compound & space group & system & method & remark & result & experiment \\
\hline
C8H6Se2 & P21/c & - & HSE06+D3 & - & theoretical density 2.125 g/cm³; mean nearest-neighbour distance 1.214 angstrom; cell length a 9.206 angstrom; b 5.899 angstrom; length of lattice vector c 8.081 angstrom; conventional unit-cell parameter β 112.2 degrees & - \\
Cd3MnTe4 & R3m & no spin & r2SCAN & - & calculated band-gap energy 0.0 eV & - \\
In5Ga3As8 & Pmm2 & Pmm2 order with 38% unlike pairs & HSE06 & - & calculated minimum direct band gap 0.564 eV & - \\
BaCuSO & Pmmm & -0.75% uniaxial deformation along [001] & AM05 & - & cell volume per atom 20 A^3/atom & - \\
Y2ScGaN4 & C2/m & - & PBEsol & - & lowest zone-center optical phonon frequency (negative if imaginary) -42.91 1/cm; average ε∞ 10.19; long-wavelength index of refraction (isotropic average) 3.193 & - \\
GeBi2Sb2Te7 & P3m1 & - & r2SCAN+rVV10 & - & cell length a 4.317 angstrom; length of lattice vector c 24.32 angstrom; theoretical density 6.886 g/cm³; mean nearest-neighbour distance 3.032 angstrom & - \\
SiGe & P-6m2 & -0.75% biaxial strain in the (10-10) plane & HSE06 & - & cell volume per atom 21 A^3/atom & - \\
cubic Mg2Sn & - & - & PET-OMat-S (machine-learned potential) & without LO-TO splitting & highest phonon wavenumber at q = 0 (without LO–TO splitting) 205 1/cm & highest zone-centre phonon 221 cm⁻¹ (antifluorite, ceramic, 300 K, Raman spectroscopy) \\